- BaIn2 (space group P6/mmm): DFT (LDA) (remark: without LO-TO splitting) highest-frequency Γ mode without LO–TO splitting 169 cm^-1
- Cs2O (space group Fm-3m): GLLB-SC calculated electronic band gap 5.02 eV; vs experiment: Cs2O (R-3m): band gap = 2.0 eV (approximate)
- HfZrPtSe6 (space group P3m1, trigonal), under biaxial strain of +0.5% in the (0001) plane: r2SCAN+rVV10 lattice constant a 3.764 Å, unit cell dimension c 17.80 Å, crystal density 7.138 g/cm³, mean NN distance 2.627 Å, shortest Hf–neighbor distance in the first coordination shell 2.671 Å, longest Hf–neighbour distance in the first coordination sphere 2.672 Å
- CoNiCu (space group I4mm, tetragonal): SevenNet-0 (machine-learned potential) (remark: without LO-TO splitting) highest-frequency Γ mode without LO–TO splitting 246 cm^-1
- SrMg2PtIn (space group I4mm): DFT-r2SCAN lattice constant a 4.430 Å, unit cell dimension c 12.61 Å, crystal density 5.988 g/cm³, mean NN distance 2.841 Å
- Ir2Ni (space group Immm, orthorhombic): DFT-HSE06 (remark: doubtful: it includes the strain energy of another functional's geometry) E_form 0.05 eV/atom
- Y2PtPd (space group Fm-3m): LDA+SOC (remark: doubtful: it includes the strain energy of another functional's geometry) E_form -1.01 eV/atom
- Na2TlGaSe6 (space group Cm, monoclinic): DFT (LDA) calculated electronic band gap 0.00 eV
- CsTlO2 (space group R-3m, rhombohedral): DFT-PBEsol (remark: doubtful) static relative permittivity 17.3
- Gd2B (space group R-3m): optB86b-vdW+U+SOC net magnetic moment μ 5.22 μB per atom
- Ba2ScO3 (space group Immm, orthorhombic): HISS calculated electronic band gap 0.00 eV
- TlGe2Sb (space group I-42d, tetragonal): DFT-PBEsol wavenumber of the lowest-lying optical phonon at the Brillouin zone centre (negative if imaginary) 24.58 cm^-1
- trigonal GST147: rVV10 cell volume per atom 33.1 Å3/atom
- LuO (space group P63/mmc): LAK DOS near E_F (about ±0.2 eV) 0.312 states/eV per atom, average Fermi velocity 4.128 10⁵ m/s
- Mo4CuAl3 (space group P3m1), on the lattice of Ti4CuAl3: DFT-r2SCAN mean NN distance 2.736 Å, Mo-site bond length averaged over the 12 nearest neighbours 2.851 Å
- LuScIn4S8 (space group C2/m, monoclinic), under biaxial strain of -1% in the (010) plane: r2SCAN+SOC calculated electronic band gap 0.00 eV
- Sn7GeAs8Se8 (space group P2, monoclinic), at 4 gigapascals: PET-OMat-S+D3(BJ) (machine-learned potential) cell volume per atom 24.9 Å3/atom
- Ti2Nb2N3 (space group C2/m): MACE-MPA-0 (machine-learned potential) E_form -1.34 eV/atom
- Al3GaSe6 (space group Cm, monoclinic): DFT-PBEsol cell volume per atom 27.3 Å3/atom
- Si7Ge9 (space group P3m1, trigonal), uniaxial strain ε = +1.6% along [0001]: HISS cell volume per atom 21.5 Å3/atom
- HfTiAgCu (space group P4mm, tetragonal): optB88-vdW DOS near E_F (about ±0.2 eV) 0.591 states/eV per atom, average Fermi velocity 4.040 10⁵ m/s
- Al2C (space group P63/mmc, hexagonal): rVV10 cell volume per atom 13.4 Å3/atom
- Zr2Cu4Si3Ge (space group Amm2): DFT-PBEsol (remark: doubtful: it relaxed to a cell whose proportions differ from the given one's by over 8%) cell volume per atom 14.3 Å3/atom
- silver dithionate (AgSO3) (space group P21/m, monoclinic): HSEsol cell volume per atom 11.7 Å3/atom
- CsRb2InCl4 (space group P2/m, monoclinic): DFT-PBEsol E_form -1.68 eV/atom
- Ag3Cu (space group Pm-3m, cubic): PET-OMAD-S (machine-learned potential) (remark: without LO-TO splitting) highest-frequency Γ mode without LO–TO splitting 192 cm^-1
- CaAgAs (space group P63mc), on the lattice of CaAgSb: DFT-HSE06 calculated electronic band gap 0.26 eV
- PdAuSn (space group I4mm, tetragonal): AM05 cell volume per atom 17.7 Å3/atom
- ZnS (space group P63mc), at 2.5 GPa: DFT-HSE06 calculated electronic band gap 3.55 eV; vs experiment: ZnS (phase not stated) at ambient pressure: band gap = 3.54 eV (298 K)
- Lu2C3N6 (space group R-3c), +0.8% uniaxial strain along [1-100]: DFT-PBEsol cell volume per atom 15.1 Å3/atom; vs experiment: unstrained Lu2C3N6 (R-3c): volume = 15.13 Å³/atom (293 K, diffraction)
- Li4SrSb2 (space group R-3m, rhombohedral): DFT-PBEsol (remark: without LO-TO splitting) highest-frequency Γ mode without LO–TO splitting 391 cm^-1
- KHgInBr6 (space group P312): DFT-PBEsol cell volume per atom 34.4 Å3/atom